Simulation summary

SG4 gives Ge replacing C (site 1 of 5) in SiC [P3m1, no. 156] (1 in 35) a computed largest energy gap near the Fermi level of 1.221 eV and a computed occupied-unoccupied gap of 1.221 eV. Measurements on undoped SiC (4H, P63mc) find a band gap of 3.3 eV (approximate).

rMS-RPBEl predicts that MgBeZn2O4 [I-42m, no. 121] has a computed largest energy gap near the Fermi level of 2.426 eV and a computed occupied-unoccupied gap of 2.426 eV.

r2SCAN+SOC predicts that neutral interstitial Se in NaAuPbSe2 [P-1, no. 2] (30-atom cell) has a computed largest energy gap near the Fermi level of 1.021 eV and a computed occupied-unoccupied gap of 1.021 eV.

HSE06 predicts that cubic double perovskite Sr2AlTaO6 has a computed largest energy gap near the Fermi level of 5.146 eV and a computed occupied-unoccupied gap of 5.146 eV.

r²SCAN predicts that O replacing N (site 2 of 4) in MgAl6HfN8 [C2/m, no. 12] (1 in 16) has a computed largest energy gap near the Fermi level of 1.669 eV and a computed occupied-unoccupied gap of 0.000 eV.

HSE06 gives Mg2CdSe3 [Cc, no. 9] a computed largest energy gap near the Fermi level of 2.852 eV and a computed occupied-unoccupied gap of 2.852 eV.

HSE06 gives ordered GaAs0.6Sb0.4 [Cm, no. 8] a computed largest energy gap near the Fermi level of 0.639 eV and a computed occupied-unoccupied gap of 0.639 eV. When GaAs0.6Sb0.4 (alloy, F-43m) is measured, the band gap is 0.95 eV (298 K, E0 transition; flash-evaporated films and bulk samples, optical measurement).

mBEEF gives P replacing Ge in stannite-type Cu2HgGeS4 (1 in 4) a computed largest energy gap near the Fermi level of 0.333 eV and a computed occupied-unoccupied gap of 0.000 eV. As measured, undoped Cu2HgGeS4 (high-temperature orthorhombic, Pmn21) has a band gap of 1.6 eV.

HSE06 gives Li substituting for Hg (next to 2 Se and 2 Te) in Cd2Hg4Se3Te3 [Cm] (1 in 12) a computed largest energy gap near the Fermi level of 0.512 eV and a computed occupied-unoccupied gap of 0.000 eV.

PBE0 gives KAg3CdC6N6 [P312] a computed largest energy gap near the Fermi level of 4.715 eV and a computed occupied-unoccupied gap of 4.715 eV.

LDA gives a neutral Al-on-Sb antisite in GaAl2As2Sb [Imm2] (30-atom cell) a computed largest energy gap near the Fermi level of 0.572 eV and a computed occupied-unoccupied gap of 0.000 eV.

HISS gives BiAlF6 [R-3] a computed largest energy gap near the Fermi level of 7.879 eV and a computed occupied-unoccupied gap of 7.879 eV.

HSE06 predicts that Cd2HgS2Te [I-4m2, no. 119] has a computed largest energy gap near the Fermi level of 0.973 eV and a computed occupied-unoccupied gap of 0.973 eV.

HSE06 predicts that Pb2Sn2SeTe3 [C2/m] has a computed largest energy gap near the Fermi level of 0.557 eV and a computed occupied-unoccupied gap of 0.557 eV.

r²SCAN predicts that PbCd2Hg2Se5 [P1, no. 1] has a computed largest energy gap near the Fermi level of 1.066 eV and a computed occupied-unoccupied gap of 1.066 eV.

PBEsol0+SOC gives Se replacing O (site 3 of 3) in Ta2O5 [Cmmm, no. 65] (1 in 30) a computed largest energy gap near the Fermi level of 3.094 eV and a computed occupied-unoccupied gap of 3.094 eV. In the lab, undoped Ta2O5 (phase not stated) shows a band gap of 3.9 eV.

TPSSh gives Ge replacing Al (site 2 of 2) in defect chalcopyrite HgAl2S4 (1 in 16) a computed largest energy gap near the Fermi level of 2.011 eV, a computed occupied-unoccupied gap of 0.698 eV, a total spin magnetic moment of the cell of 1 μ_B and a max. atomic spin moment m_s of 0.173 μ_B.

DD-RSH-CAM gives a neutral Br vacancy in TlBr [Cmcm] (24-atom cell) a computed largest energy gap near the Fermi level of 1.909 eV, a computed occupied-unoccupied gap of 0.500 eV, a total spin magnetic moment of the cell of 0.989 μ_B and a max. atomic spin moment m_s of 0.099 μ_B. Measurements on undoped TlBr (cubic, Pm-3m) find a band gap of 2.68 eV (298 K).

HSE12s gives YSc2N3 [Pmmn, no. 59] a computed largest energy gap near the Fermi level of 1.065 eV and a computed occupied-unoccupied gap of 1.065 eV.

PBEsol gives Cl substituting for Se in BaLaCuS2Se [Cmcm] (1 in 6) a computed largest energy gap near the Fermi level of 1.233 eV and a computed occupied-unoccupied gap of 0.000 eV.

HSE06 predicts that Nb substituting for Mg in chalcopyrite MgSiP2 [I-42d] (1 in 10) has a computed largest energy gap near the Fermi level of 0.896 eV, a computed occupied-unoccupied gap of 0.346 eV, a total spin magnetic moment of the cell of 1 μ_B and a max. atomic spin moment m_s of 0.636 μ_B. As measured, undoped MgSiP2 (chalcopyrite, I-42d) has a band gap of 2.03 eV.

r2SCAN0 gives BaAgI3 [C2/m, no. 12] a computed largest energy gap near the Fermi level of 4.690 eV and a computed occupied-unoccupied gap of 4.690 eV.

HSE06 predicts that neutral interstitial Sc in Sc2Te3 [C2/m, no. 12] (30-atom cell) has a computed largest energy gap near the Fermi level of 0.405 eV and a computed occupied-unoccupied gap of 0.000 eV.

r2SCAN+D4 predicts that Sb replacing S in InHS [P-1, no. 2] (1 in 8) has a computed largest energy gap near the Fermi level of 1.124 eV and a computed occupied-unoccupied gap of 0.097 eV.

HSE06 predicts that Sb substituting for P (site 6 of 6) in InGa2AlP4 [Amm2] (1 in 16) has a computed largest energy gap near the Fermi level of 1.925 eV and a computed occupied-unoccupied gap of 1.925 eV.

HISS gives ordered Hg0.75Zn0.25Se [I-42m, no. 121] a computed largest energy gap near the Fermi level of 0.699 eV and a computed occupied-unoccupied gap of 0.699 eV.

LDA gives Br substituting for S (site 1 of 3) in LiBa2GaS4 [P21/m] (1 in 16) a computed largest energy gap near the Fermi level of 1.291 eV and a computed occupied-unoccupied gap of 0.026 eV. As measured, undoped LiBa2GaS4 (P21/m) has a band gap of 3.54 eV (diffuse reflectance).

HSE06 predicts that Sr2NH [R-3m, no. 166] has a computed largest energy gap near the Fermi level of 2.764 eV and a computed occupied-unoccupied gap of 2.764 eV.

PBEsol gives L21 ZrFe2Si a computed largest energy gap near the Fermi level of 0.310 eV and a computed occupied-unoccupied gap of 0.310 eV.

mBEEF predicts that Cd replacing Ge in quartz-type GeO2 (1 in 9) has a computed largest energy gap near the Fermi level of 2.630 eV and a computed occupied-unoccupied gap of 0.547 eV. Experimentally, undoped GeO2 (hexagonal, quartz type, P3121) has a band gap of 6.6 eV.

HSE06 gives As replacing N in SrNbNO2 [P4mm, no. 99] (1 in 8) a computed largest energy gap near the Fermi level of 2.072 eV and a computed occupied-unoccupied gap of 2.072 eV. In the lab, undoped SrNbNO2 (alloy, I4/mcm) shows a band gap of 1.9 eV (optical absorption edge).

r²SCAN predicts that BaSrSnO4 [Cmcm, no. 63] has a computed largest energy gap near the Fermi level of 3.485 eV and a computed occupied-unoccupied gap of 3.485 eV.